AlN, 2D form | revPBE+D3(BJ) | EA: 2.25 eV
(010) CrF₂ surface in P2₁/c, film thickness 4.6 Å | HSE | EA: 3.83 eV
β-Sn3N4 in P63/m, (0001) surface, 6.9 Å film | GGA-PBE | EA: 5.55 eV
Mo3S4Te2, neutral S vacancy (site 3 of 4) in a sheet, 27-atom cell | GGA-PBEsol (remark: doubtful) | EA: 3.96 eV
(010) ordered In₀.₅Ga₀.₅P₀.₅As₀.₅ surface in Cm, film thickness 10.3 Å | PW91 | EA: 3.98 eV
4H-SnS₂, 2D form, 3 ML | PBE+D3 | EA: 5.32 eV [experiment: SnS2 (P-3m1): electron affinity 4.16 eV (single crystal, 300 K, slight surface contamination, possible band bending, XPS and IPES)]
In3GaSe4 in Cm, sheet, 1 layer | LDA (remark: doubtful) | EA: 4.45 eV
(100) GaAl₂P₃ surface in I-4m2, film thickness 5.8 Å | LDA | EA: 5.32 eV
SiGeAsP, sheet | PBE0@PBE | EA: 3.32 eV
molysite (FeCl₃) in R-3, 2D form, 3 ML | LDA (remark: not the ground state) | EA: 6.89 eV
MoSSe in P-3m1, 2D form, 1L | revPBE (remark: doubtful) | EA: 3.42 eV
W₂MoS₄Se₂ in Cm, 2D form, 1L | HSE06@PBE (remark: doubtful) | EA: 3.67 eV
demicheleite-(I) (BiSI), (010)-oriented surface, film thickness 4.2 Å | HSE06@PBE | EA: 3.85 eV [experiment: BiSI (Pnma): electron affinity 4.3 eV (film, nanostructure, UPS ionisation energy minus optical gap)]
ordered In₀.₅Ga₀.₅S, 2D form | PBE+D3 (remark: doubtful) | EA: 4.42 eV
As₂Te₃ in C2/m, 2D form, 1L | PBE+D3(BJ) | EA: 4.05 eV
BN in P-6m2, 2D form, 1L | LDA | EA: 1.48 eV [experiment: BN (cubic, F-43m): electron affinity -0.3 eV]